First-principles data

r2SCAN run on Ag5Hg2Cl9 [No. 2] finished: total magnetic moment per atom = 0.00 μ_B/atom
PBE run on Ru2ZrSn [Fm-3m] finished: total magnetic moment per atom = 0.00 μ_B/atom
r2SCAN+U run on Li2Co2O5 [No. 2] finished: total magnetic moment per atom = 0.00 μ_B/atom
r2SCAN run on Ba2CoTaO6 [I4/mmm] finished: total magnetic moment per atom = 0.00 μ_B/atom
r2SCAN run on UNiAs [P63/mmc] finished: total magnetic moment per atom = 0.00 μ_B/atom
r2SCAN run on ZrFeCo4 [F-43m] finished: total magnetic moment per atom = 1.44 μ_B/atom
r2SCAN run on Ni3PbC [No. 221] finished: total magnetic moment per atom = 0.00 μ_B/atom
r2SCAN run on Ag7Fe2O2Cl9 [I4/mmm] finished: total magnetic moment per atom = 0.00 μ_B/atom
r2SCAN+rVV10 run on AgMnF4 [No. 14] finished: total magnetic moment per atom = 0.67 μ_B/atom
r2SCAN run on GdBO3 [Pnma] finished: total magnetic moment per atom = 0.00 μ_B/atom; vs measured: GdBO3 (C2/c): saturation moment per atom = 1.32 μB (powder, 2 K, magnetisation saturated in 9 T)
r2SCAN run on Na2Ti2Bi2O [No. 139] finished: total magnetic moment per atom = 0.00 μ_B/atom
r2SCAN+U run on Mn5TeO8 [No. 166] finished: total magnetic moment per atom = 0.36 μ_B/atom